Simulation summary

At the GGA-PBE level, P$_{\mathrm{B}}$ in AlB2-type vanadium diboride in P6/mmm, #191 (1/16 substitution) shows a D(E) averaged from about 0.4 eV below to about 0.4 eV above E$_F$ of 0.474 states/eV per atom. At the GGA-PBEsol level, a (001)-cut slab of PtCu$_4$ (approximately 13 Å thick, {110} in cubic notation, with gold replacing the outermost copper) shows an electron work function of 5.1 eV. At the GGA-PBE level, the (100) surface of HfO2 in P42/nmc (12.4 Å film) shows an ionization potential (IP) of 5.4 eV. At the DFT-LDA level, Cu$_{\mathrm{Ir}}$ in Zr$_2$Ir in I4/mcm, #140 (1/8 substitution) shows a D(E) averaged from about 0.4 eV below to about 0.4 eV above E$_F$ of 1.156 states/eV per atom. According to DFT-LDA, Cd$_{\mathrm{In}}$ (site 2 of 4) in In$_4$Ga$_2$P$_3$Sb$_3$ in Pmm2, #25 (12.5% Cd doping) (remark: doubtful) has a net magnetic moment of the simulation cell (spin only) of 0.000 μB and a highest spin magnetic moment among all atomic sites of 0.000 μB. According to r²SCAN, La$_5$Sn$_3$ in P6$_3$/mcm, #193 has a D(E) averaged from about 0.4 eV below to about 0.4 eV above E$_F$ of 0.901 states/eV per atom. According to AM05, neutral V$_{\mathrm{C}}$ (next to 3 Hf and 3 Zr) in Hf$_2$Zr$_2$C$_3$N in R$\bar{3}$m, #166 (32 atoms per supercell) has a D(E) averaged from about 0.4 eV below to about 0.4 eV above E$_F$ of 0.212 states/eV per atom. At the MACE-MPA-0 (machine-learned potential) level, GeSb$_2$Se$_2$Te$_2$ in R3m, #160 (remark: doubtful: it includes the strain energy of another functional's geometry) shows a ΔH$_f$ of -0.2 eV atom⁻¹. At the GGA-PBEsol level, Cs$_5$AgSe$_2$S in Cm, #8 shows a m$_e$* of 0.31 m_0. At the PBE+D3(BJ) level, dicesium oxide in R$\bar{3}$m, #166 (remark: doubtful: it includes the strain energy of another functional's geometry) shows a ΔH$_f$ of -1.1 eV atom⁻¹. Experiment gives it a formation enthalpy of -346 kJ/mol (hexagonal, 298 K). According to SevenNet-0 (machine-learned potential), W$_2$MoSi$_6$ in Fmmm, #69 (remark: without LO-TO splitting) has a highest-frequency Γ mode without LO–TO splitting of 352 cm^-1. At the SCAN level, a (100)-oriented hafnium germanate surface in Cmmm, #65 (12.9 Å thick film) (remark: doubtful: it includes the strain energy of another functional's geometry) shows an E$_{surf}$ of 1.1 J/m^2. At the PBE+D3(BJ) level, Se$_2$S in C2, #5 (remark: doubtful: the cell and its end members may not have kept one structure) shows an enthalpy of mixing ΔH$_{mix}$ with respect to pure P3121 selenium and P3121 sulfur of 27.26 meV per atom. According to HSE, a (110)-oriented cubic boron monophosphide surface (20.8 Å thick film) has an EA of 4.8 eV. According to GGA-PBE, a (010)-oriented Ti$_2$PtNiSi$_2$ surface in P2$_1$/m, #11 (3.7 Å thick film) has a D(E) averaged from about 0.2 eV below to about 0.2 eV above E$_F$ of 0.740 states/eV per atom. According to r²SCAN, Cd$_2$HF$_3$ in Pn$\bar{3}$m, #224 has a ΔH$_f$ of -1.7 eV atom⁻¹. According to GGA-PBE, P substituting for O (next to 3 Al) in In2GaAlO6 in P-6m2 (1 in 18) has a calculated width of the largest electronic gap close to E$_F$ of 0.491 eV and a calculated occupied-unoccupied gap of 0.000 eV. At the PBE+D3(BJ) level, a (100) slab of Mg3SSeTe in Imm2, No. 44 (t_film = 8.5 Å) shows an EA of 3.2 eV. At the GGA-PBE level, CsCl-type cobalt monosilicide in Pm$\bar{3}$m, #221 shows a net magnetic moment μ of 0.3 μB/atom. At the PBE+D3 level, Pb$_{\mathrm{In}}$ in a sheet of InGaSSe (1/9 substitution) (remark: doubtful) shows an electron work function of 5.0 eV. At the GGA-PBEsol level, hafnium(IV) silicate in Cmmm, #65 shows a cell volume per atom of 10 A^3/atom. In the lab, HfSiO4 (I41/amd) shows a volume of 10.73 Å³/atom (diffraction). According to WC, Co$_{\mathrm{Si}}$ (next to 1 Si and 3 Sn) in SiSn in P3m1, #156 (1/12 substitution) (remark: doubtful: it includes the strain energy of another functional's geometry) has a ΔE$_{sub}$ of 1.4 eV. According to GGA-PBE, bismuth orthoniobate in P2/c, #13 has a direction-averaged hole mass m$_h$ (harmonic mean) of 0.876 m_0, a G$_{VRH}$ of 46.17 GPa, a Young's modulus E in the Hill approximation of 121.0 GPa, a Poisson's ratio (Voigt–Reuss–Hill average) of 0.310 and a polycrystalline longitudinal sound velocity of 4.751 km/s. At the r²SCAN level, a neutral Cd vacancy (site 6 of 6) in Cd6SSe5 in P3m1 (36-atom cell, from the pure elements) (remark: doubtful: it includes the strain energy of another functional's geometry) shows an E$_{form}$ of 3.7 eV.